How well do first-principles methods describe C14H18Br2I2N2 (P-1)?

Volume
- calculated, DFT-PBEsol: 13 Å³/atom
- calculated, r2SCAN+rVV10: 11.82 Å³/atom
- calculated, DFT-r2SCAN: 12.97 Å³/atom
- calculated, r2SCAN+D4: 12.19 Å³/atom
- calculated, PET-MAD-S 1.6 (machine-learned potential): 13.41 Å³/atom
- calculated, DFT (LDA): 11.21 Å³/atom
- expt.: 12.17 Å³/atom (120 K, diffraction)